Calculated properties

Crystal	Symmetry	Theory	Result	lab value
CuPd3O6	Cmmm, orthorhombic	hybrid DFT (HSE06)	calculated smallest direct gap 0.78 eV	-
NaCa2PuTe4	P2/m, monoclinic	hybrid DFT (HSE06)	calculated smallest direct gap 1.53 eV	-
Sr2CaAsCl3	P4/mmm	r²SCAN+rVV10	calculated smallest direct gap 1.87 eV	-
KTiCl3	P1, triclinic	r²SCAN+U+rVV10	calculated smallest direct gap 1.84 eV	-
orthorhombic Sr2Si	-	GW (G0W0 from r²SCAN)	calculated smallest direct gap 0.93 eV; Z factor at the valence band edge 0.71; QP renormalization factor Z_CBM 0.74; calculated electronic band gap Eg with SOC included 0.94 eV; calculated direct band gap with SOC 0.94 eV	-
RbLiUTe3	Cmcm	hybrid DFT (HSE06)	calculated smallest direct gap 1.88 eV	-
Cd4TeSe3	Pmm2	GW (G0W0 from r²SCAN)	calculated smallest direct gap 1.50 eV; Z factor at the valence band edge 0.76; QP renormalization factor Z_CBM 0.79; calculated electronic band gap Eg with SOC included 1.37 eV; calculated direct band gap with SOC 1.37 eV	-
Rb5AgAs2	P63/mmc	hybrid DFT (HSE06)	calculated smallest direct gap 0.93 eV; calculated electronic band gap Eg with SOC included 0.72 eV	-
Cs2Mg(SCN)4·2H2O	C2/c, monoclinic	r²SCAN+rVV10	calculated smallest direct gap 4.31 eV	-
ZnO	Pbca, orthorhombic	hybrid DFT (HSE06)	calculated smallest direct gap 2.56 eV; calculated electronic band gap Eg with SOC included 2.55 eV	ZnO (P63mc): band gap 3.2 eV (300 K); ZnO (phase not stated): band gap 3.2 eV (near room temperature)
K2Pd3US6	Fmmm, orthorhombic	hybrid DFT (HSE06)	calculated smallest direct gap 1.76 eV	-
Ba5Bi5O13	C2, monoclinic	hybrid DFT (HSE06)	calculated smallest direct gap 0.99 eV; calculated electronic band gap Eg with SOC included 0.97 eV; calculated direct band gap with SOC 0.97 eV	-
YScAu2Sn2	Pm, monoclinic	DFT (r2SCAN)	calculated smallest direct gap 0.19 eV; calculated electronic band gap Eg with SOC included 0.00 eV	-
BaGdCuO2(BO3)	P4bm, tetragonal	hybrid DFT (HSE06)	calculated smallest direct gap 3.74 eV	-
K2CeUO6	Fm-3m, cubic	hybrid DFT (HSE06)	calculated smallest direct gap 3.81 eV; calculated electronic band gap Eg with SOC included 3.24 eV; calculated direct band gap with SOC 3.24 eV	-
half-Heusler TiIrAs	-	hybrid DFT (HSE06)	calculated smallest direct gap 1.55 eV; calculated electronic band gap Eg with SOC included 1.42 eV; calculated direct band gap with SOC 1.42 eV	-
C12H9ClN4O6	P21, monoclinic	hybrid DFT (HSE06)	calculated smallest direct gap 2.87 eV; calculated electronic band gap Eg with SOC included 2.87 eV	-
Ba3ScRhO6	R-3c	GW (G0W0 from r²SCAN)	calculated smallest direct gap 4.10 eV; Z factor at the valence band edge 0.75; QP renormalization factor Z_CBM 0.78; calculated electronic band gap Eg with SOC included 4.03 eV; calculated direct band gap with SOC 4.09 eV	-
C6H5AsN2S2	P-1, triclinic	hybrid DFT (HSE06)	calculated smallest direct gap 2.23 eV; calculated electronic band gap Eg with SOC included 2.20 eV	-
Rb2AcScS4	P2/m, monoclinic	hybrid DFT (HSE06)	calculated smallest direct gap 3.02 eV; calculated electronic band gap Eg with SOC included 2.97 eV; calculated direct band gap with SOC 2.97 eV	-
NaSr2GaP3	C2/m	hybrid DFT (HSE06)	calculated smallest direct gap 0.94 eV; calculated electronic band gap Eg with SOC included 0.94 eV	-
K2RuF8	C2/m, monoclinic	hybrid DFT (HSE06)	calculated smallest direct gap 3.56 eV	-
Sr2FeScAsO3	P4/nmm, tetragonal	hybrid DFT (HSE06)	calculated smallest direct gap 1.32 eV	-
CrSbS3	Pnma, orthorhombic	hybrid DFT (HSE06)	calculated smallest direct gap 2.10 eV; calculated electronic band gap Eg with SOC included 1.59 eV	band gap 0.9 eV (resistivity against temperature)